DFT results

compound & symmetry & system & theory & remark & result & measured \\
\hline
ordered Sn0.25Si0.25Ge0.5 & Pmm2, #25 & -1.6% uniaxial strain along [100] & SCAN+rVV10 & - & E(ε) − E(0) 2.368 meV per atom; axial stress under uniaxial loading (tensile positive) -1.892 GPa & - \\
Ba4LiZn3Ge4 & I-42m, #121 & - & DFT-r2SCAN & - & ΔH_f -0.6 eV atom⁻¹ & - \\
rock salt burnt lime & - & -1% biaxial strain in the (111) plane & rigid-ion Morse (force field) & - & volume per atom 13 Å³/atom & unstrained CaO (Fm-3m): volume = 13.94 Å³/atom (298 K, diffraction) \\
AlGa3P2Sb2 & C2, #5 & -3% biaxial strain in the (100) plane & DFT-r2SCAN & - & static dielectric constant 13 & - \\
Ga2Al4N3As3 & P3m1 & - & DFT-PBEsol & - & lowest Γ-point phonon frequency excluding acoustic modes (imaginary reported as negative) 38.54 cm⁻¹ & - \\
AgIrCu & P4/nmm, #129 & - & DFT-PBEsol & - & lowest Γ-point phonon frequency excluding acoustic modes (imaginary reported as negative) 57.61 cm⁻¹; ρ_ph(300 K) in the ab plane 12.73 μΩ cm; phonon contribution to the c-axis resistivity at room temperature 43.89 μΩ cm; EPC constant λ 0.397; electron mean free path at room temperature 5.639 nm & - \\
CsLaTe2 & R3m, #160 & -2.4% uniaxial strain along [11-20] & DSH & - & calculated lowest direct bandgap 3.177 eV & - \\
WMoSiGe3 & Cm & - & HSEsol & - & Debye temperature from elastic constants 572.5 K & - \\
YRhC2 & Amm2, #38 & +2% uniaxial strain along [010], other dimensions held & r2SCAN+D3(BJ)-ATM+SOC & doubtful & average Fermi velocity 3.639 10⁵ m/s & - \\
MgScPt & I4mm, #107 & - & DFT-r2SCAN & - & lowest Γ-point phonon frequency excluding acoustic modes (imaginary reported as negative) 143.2 cm⁻¹ & - \\
YGeNO2 & Imma, #74 & - & optB88-vdW & doubtful: it includes the strain energy of another functional's geometry & ΔH_f -2.0 eV atom⁻¹ & - \\
B2BrI5 & Pm & - & PET-OMat-S+D3(BJ) (machine-learned potential) & - & ΔH_f -0.4 eV atom⁻¹ & - \\